DFT results

Experimentally, unstrained WS2 (P63/mmc) has a thermal conductivity of 53 W/(m K) (bilayer), a thermal conductivity of 124 W/(m K) (in the basal plane, 295 K) and a thermal conductivity of 1.7 W/(m K) (along c, 295 K). Within r2SCAN+D3(BJ), 2H-tungsten disulfide [P6_3/mmc] ((0001) plane strained biaxially by +2%) is found to have a lowest ω_opt(Γ) (< 0 if imaginary) of 25.33 cm^-1, a lattice thermal conductivity (κ_xx + κ_yy + κ_zz)/3 at 300 K of 115.4 W m-1 K-1, a basal-plane (⊥ c) lattice thermal conductivity at T = 300 K of 171.3 W m-1 K-1, a lattice thermal conductivity parallel to c (300 K) of 3.503 W m-1 K-1 and an average κ_L at 300 K (isotopically pure) of 157.8 W m-1 K-1.
Within HISS, ZrNi4Au [F-43m] is found to have a lowest ω_opt(Γ) (< 0 if imaginary) of 129.6 cm^-1.
Within PBEsol, SnCdCu2STe3 [Cm] (1.5 GPa) is found to have a lowest ω_opt(Γ) (< 0 if imaginary) of 41.17 cm^-1.
Within r²SCAN, Al3PSb2 [P3m1] is found to have a lowest ω_opt(Γ) (< 0 if imaginary) of 36.33 cm^-1.